First-principles data

the Pt$_6$Ni$_5$Al(100) surface (space group C2/m, no. 12) (12.9 Å slab) was studied in EAM (force field), where its surface formation energy equals 2.40 J m⁻².

Nb2VCr (space group Cmmm) was studied in r²SCAN, where its electronic density of states near the Fermi level (within about 0.4 eV) equals 1.347 states/eV per atom.

Within GGA-PBEsol, neutral H$_\text{i}$ in Sc$_3$Ru$_3$Ge$_2$Si (space group P-62m, no. 189) (cell size N$_{atoms}$ = 27) is found to have an electronic density of states near the Fermi level (within about 0.4 eV) of 0.346 states/eV per atom.

Within MACE-MPA-0 (machine-learned potential), neutral V$_\text{N}$ (site 4 of 5) in Hf$_2$Nb$_4$CN$_5$ (space group P3m1, no. 156) (48-atom host supercell, chemical potentials taken from the elemental phases) is found to have an energy of formation of 1.86 eV.

TiSe (space group Pnma, no. 62) was studied in GGA-PBEsol, where its ΔE$_f$ equals -1.21 eV/atom. As measured, TiSe (phase not stated) has a formation enthalpy of -222 kJ/mol (298.15 K, provisional value, uncertainty 42 kJ/mol, phase homogeneity range uncertain, calorimetry).

Neutral Sc$_\text{Pt}$ in ScHfPt (space group Pnma, no. 62) (24-atom host supercell, chemical potentials taken from the elemental phases) was studied in GGA-PBEsol, where its energy of formation equals 4.48 eV.

Within r²SCAN+D3(BJ)-ATM, Sr$_2$Cu$_3$O$_5$ (space group Cmmm, no. 65) is found to have an electronic density of states near the Fermi level (within about 0.4 eV) of 0.252 states/eV per atom.

the GaO(010) surface (space group Immm, no. 71) (9.9 Å slab) was studied in r²SCAN, where its VBM depth below vacuum equals 5.52 eV.

Ni$_\text{Sc}$ in scheelite-type ScVO$_4$ (space group I4$_1$/a, no. 88) (sublattice concentration 1/10) was studied in GGA-PBEsol (remark: doubtful), where its energy of substitution equals 9.03 eV.

Within r²SCAN, Fe$_\text{Ga}$ (site 8 of 8) in ordered GaAs$_{0.75}$Sb$_{0.25}$ (space group P1, no. 1) (sublattice concentration 1/16) is found to have a lattice parameter a of 4.038 Å, a lattice parameter b of 7.094 Å, a cell length c of 14.08 Å, a mean distance between the dopant and its 4 nearest neighbours of 2.461 Å and a change in cell volume per atom of -0.376 %.

SrCa$_2$P$_2$ (space group P-3m1, no. 164) was studied in r²SCAN, where its elastic stiffness coefficient c$_{44}$ equals 35.71 GPa, its ν$_H$ equals 0.259, its longitudinal sound velocity v$_l$ (polycrystalline) equals 5.399 km/s, its v$_t$ (polycrystal) equals 3.079 km/s and its θ$_D$ from elastic constants equals 332.6 K.

Mn substituting for Fe in CaFeSbO5 (space group C2/c) (1 in 4) was studied in PBEsol+DMFT, where its largest paramagnetic-state d-shell local moment at long times equals 4.671 μB and its largest equal-time local magnetic moment of any d shell equals 4.702 μB.

The (110) surface of MnPtCuAl (space group F-43m) (10.6 Å film) was studied in GGA-PBEsol, where its WF equals 4.69 eV.

Ge$_6$Si$_5$C (space group Pmm2, no. 25) was studied in GFN1-xTB (tight binding), where its electronic density of states near the Fermi level (within about 0.4 eV) equals 0.086 states/eV per atom.

Within optB86b-vdW, neutral V$_\text{In}$ (4-fold site) in CuBiIn$_4$Se$_8$ (space group R3m, no. 160) (28-atom host supercell, chemical potentials taken from the elemental phases) (remark: doubtful: it includes the strain energy of another functional's geometry) is found to have an energy of formation of 2.45 eV.

P substituting for N (next to 3 Ca, 2 Hf and 1 Ta) in Ca2HfTaN4 (space group P2/m) (1 in 16) was studied in optB88-vdW, where its electronic density of states near the Fermi level (within about 0.4 eV) equals 0.211 states/eV per atom.

Within GGA-PBEsol, Hg$_4$Zn$_2$Se$_3$Te$_3$ (space group Cm, no. 8) is found to have a cell volume per atom of 29.5 Å³ per atom.

Within HSE, the CdZn$_2$S$_3$(10-10) surface (space group P31m, no. 157) (5.8 Å slab) is found to have a surface formation energy of 0.42 J m⁻².

Neutral V$_\text{As}$ in ordered Ga$_{0.75}$Al$_{0.25}$P$_{0.5}$As$_{0.5}$ (space group Fmm2, no. 42) (cell size N$_{atoms}$ = 32) was studied in SCAN, where its calculated width of the largest electronic gap close to E$_F$ equals 0.384 eV and its calculated occupied-unoccupied gap equals 0.000 eV.

Within r²SCAN+D3(BJ), Si substituting for In in InAlBP3 (space group Pmn21) (1 in 4) (remark: doubtful) is found to have an energy of substitution of 0.70 eV.

Within r²SCAN, a Rb atom occupying a K lattice site (site 2 of 3) in K₃WO₃F₃ (space group R3) (on 1 of 12 sublattice sites) is found to have an energy of substitution of 0.24 eV.

Within rev-vdW-DF2, Mg$_2$SbAsSe$_6$ (space group R3, no. 146) (remark: doubtful) is found to have a harmonic mean of the directional hole effective masses of 0.438 m₀.

Within r²SCAN, Fe$_4$AsPO$_{11}$ (space group P1, no. 1) (remark: not the ground state) is found to have a max. atomic spin moment m$_s$ of 4.185 μB and a mixing energy relative to Fe$_4$As$_2$O$_{11}$ and Fe$_4$P$_2$O$_{11}$ in the P-1 structure of 4.357 meV per atom.

CsHS$_2$O$_7$ (space group P-1, no. 2) was studied in HSE, where its lattice parameter a equals 5.502 Å, its lattice parameter b equals 8.157 Å and its cell length c equals 9.056 Å. Experimentally, CsHS2O7 (P-1) has a = 5.376, b = 7.847, c = 8.679 Å (crystal structure determination, on the paper's own axes).